Calculated properties

DFT-PBEsol gives ordered Sn0.5Ge0.5O2 (Cmmm, orthorhombic) a V/N of 10.8 Å3/atom.
rev-vdW-DF2 predicts that N4Sn2Zr (R3m, rhombohedral) has an orientationally averaged effective hole mass (harmonic average) of 1.224 mₑ.
vdW-DF-cx gives ordered Sn0.2Si0.3Ge0.5 (Imm2, orthorhombic) an E_form of 0.06 eV per atom.
DFT-PBEsol gives Y2Sc2AlN5 (Cm) an effective mass of electrons of 0.26 mₑ.
DFT (LDA) predicts that MnNiS2 (Fd-3m) has a net magnetization of 0.72 μ_B/atom.
PBE+D3(BJ) predicts that MoTiS4 (P-3m1) (+3% biaxial strain in the (0001) plane) has a V/N of 18.6 Å3/atom.
SevenNet-l3i5 (machine-learned potential) predicts that ZrN (P63/mmc) (+1% uniaxial strain along [0001]) has a lowest zone-center optical phonon frequency (negative if imaginary) of 165.9 1/cm.
DFT-PBE predicts that ZrWN2 (P4/mmm) has an average DOS within approximately ±0.2 eV of the Fermi level of 0.504 states/eV per atom and a mean carrier speed at the Fermi energy of 6.210 10⁵ m/s.
DFT-PBEsol gives ordered ZnSe0.25Te0.75 (P3m1, trigonal) a single-crystal elastic constant C13 of 29.40 GPa, a single-crystal elastic constant C33 of 105.7 GPa, a single-crystal elastic constant C44 of 20.01 GPa, a ν_H of 0.300, a longitudinal acoustic velocity (polycrystalline average) of 3.881 km/s and a transverse sound velocity v_t of the polycrystalline aggregate of 2.073 km/s.
DFT-PBE predicts that TiNbAl6 (Cmmm) (-0.5% uniaxial strain along [100]) has a unit cell dimension a of 5.413 angstrom, a b of 8.652 angstrom, a c of 5.442 angstrom, a theoretical density of 3.944 g/cm3, an average nearest-neighbour interatomic distance of 2.706 angstrom and a shortest center-to-vertex distance in the Nb coordination polyhedron of 2.706 angstrom.
SevenNet-0 (machine-learned potential) predicts that Hf2NbCN2 (P-3m1) has an incompressibility of 304 GPa.
optB88-vdW gives cubic PdSe2 an average DOS within approximately ±0.4 eV of the Fermi level of 0.589 states/eV per atom.
MACE-MPA-0 (machine-learned potential) gives Au3Co3Fe2 (Pmmm, orthorhombic) an E_form of 0.17 eV per atom.
DFT-PBEsol predicts that In4P3Sb (Cm) has an incompressibility of 59 GPa.
DFT-PBEsol predicts that FeMnNi5Pt (P4/mmm, tetragonal) (-1% (100) biaxial strain) has a c of 7.032 angstrom, a theoretical density of 10.99 g/cm3, an average nearest-neighbour interatomic distance of 2.482 angstrom, a shortest center-to-vertex distance in the Mn coordination polyhedron of 2.469 angstrom, a distance from Mn to its farthest first-shell neighbor of 2.538 angstrom and a (100) out-of-plane strain of 1.122 %.
DFT-PBEsol gives Sc5InN6 (C2/m) a shortest center-to-vertex distance in the Sc coordination polyhedron of 2.186 angstrom and a distance from Sc to its farthest first-shell neighbor of 2.270 angstrom.
DFT-PBE gives CRe2SiY (Cmcm, orthorhombic) (at 2 GPa) a unit cell dimension a of 3.930 angstrom, a b of 10.87 angstrom, a c of 7.260 angstrom, a theoretical density of 10.74 g/cm3, an average nearest-neighbour interatomic distance of 2.200 angstrom and a shortest center-to-vertex distance in the Y coordination polyhedron of 2.714 angstrom.
PET-OMat-S (machine-learned potential) gives ordered Cd0.5Hg0.5Se (P-4m2, tetragonal) a V/N of 30.4 Å3/atom.
DFT-PBEsol predicts that C2MoSi (P3m1, trigonal) has an average DOS within approximately ±0.2 eV of the Fermi level of 0.305 states/eV per atom and a mean carrier speed at the Fermi energy of 3.589 10⁵ m/s.
rev-vdW-DF2 predicts that ordered Sc0.5Ga0.5N (Pna2_1, orthorhombic) (remark: doubtful: it includes the strain energy of another functional's geometry) has an E_form of -1.14 eV per atom.
SevenNet-0+D3(BJ) (machine-learned potential) gives HfO8SiSn2 (C2/m, monoclinic) (remark: without LO-TO splitting) a top zone-centre optical mode of 776 1/cm.
rev-vdW-DF2 gives ordered W0.5Mo0.5Te2 (P-6m2, hexagonal) (-0.75% (0001) biaxial strain) (remark: without LO-TO splitting) a top zone-centre optical mode of 284 1/cm.
DFT-r2SCAN gives BaSrCd4As4 (P-3m1) (at 0.5 GPa) a unit cell dimension a of 4.504 angstrom, a c of 15.14 angstrom, a theoretical density of 6.083 g/cm3, an average nearest-neighbour interatomic distance of 2.838 angstrom, a shortest center-to-vertex distance in the Ba coordination polyhedron of 3.305 angstrom and a distance from Ba to its farthest first-shell neighbor of 3.305 angstrom.
DFT (LDA) predicts that SrGa2 (P6/mmm) (+1.6% uniaxial strain along [1-100]) (remark: without LO-TO splitting) has a top zone-centre optical mode of 229 1/cm.
DFT (LDA) predicts that CsF6Mg2Rb (P-6m2, hexagonal) (remark: doubtful) has an orientationally averaged effective hole mass (harmonic average) of 5.738 mₑ.
DFT-PBE predicts that Li2MoO6Ti (R3, rhombohedral) has a theoretical min. direct gap of 2.750 eV.
mBJ gives HfO6Pb2Ti (Fm-3m, cubic) (uniaxial [110] strain of -2.4%) an orientationally averaged effective hole mass (harmonic average) of 0.544 mₑ.
SevenNet-0 (machine-learned potential) predicts that BaBiFeO6Sr (F-43m, cubic) (at 2 GPa) (remark: not the ground state) has a V/N of 14.1 Å3/atom.
HSE06@PBE gives Cs2TeI6 (Fm-3m) a theoretical energy band gap of 1.76 eV. In experiments on Cs2TeI6 (Fm-3m), the band gap is 1.5 eV (indirect).
DFT-PBE predicts that Li3SbTe4 (I-42m, tetragonal) has a theoretical density of 4.135 g/cm3, an average nearest-neighbour interatomic distance of 2.751 angstrom, a unit cell dimension a of 6.547 angstrom, a c of 12.23 angstrom and an average distance from the Sb site to its 4 nearest neighbors of 2.774 angstrom.
DFT-r2SCAN predicts that naquite (FeSi) (uniaxial [111] strain of +0.8%) (remark: without LO-TO splitting) has a top zone-centre optical mode of 488 1/cm. When unstrained FeSi (cubic B20, P213) is measured, the highest zone-centre phonon is 436 cm⁻¹ (Raman scattering).
DFT-r2SCAN gives Si3C2Ge (Imm2) (-1% biaxial strain in the (001) plane) a unit cell dimension a of 3.206 angstrom, a b of 10.02 angstrom, a c of 4.841 angstrom, a theoretical density of 3.864 g/cm3, an average nearest-neighbour interatomic distance of 1.980 angstrom and a shortest center-to-vertex distance in the Si coordination polyhedron of 1.913 angstrom.